When rhombohedral Ir$_2$NiAu$_2$ (#166) is calculated with optB88-vdW, the magnetic moment is 0.03 μB/atom.

When TaNbInC (P-6m2) is calculated with PBEsol, the bulk modulus is 180 GPa.

When monoclinic Ta$_2$NbCN$_2$ (#6) (shear strain of +3% between the [100] and [010] directions) is calculated with r²SCAN, the mean distance to the nearest neighbour is 2.079 Å, the shortest distance from Ta to its first shell of neighbours is 2.030 Å and the longest distance from Ta to its first shell of neighbours is 2.202 Å.

We ran HISS on alpha-cristobalite GeO$_2$ (#92) and found that its calculated band gap is 6.83 eV. When GeO2 (rutile, P42/mnm) is measured, the band gap is 4.68 eV (10 K, optical absorption).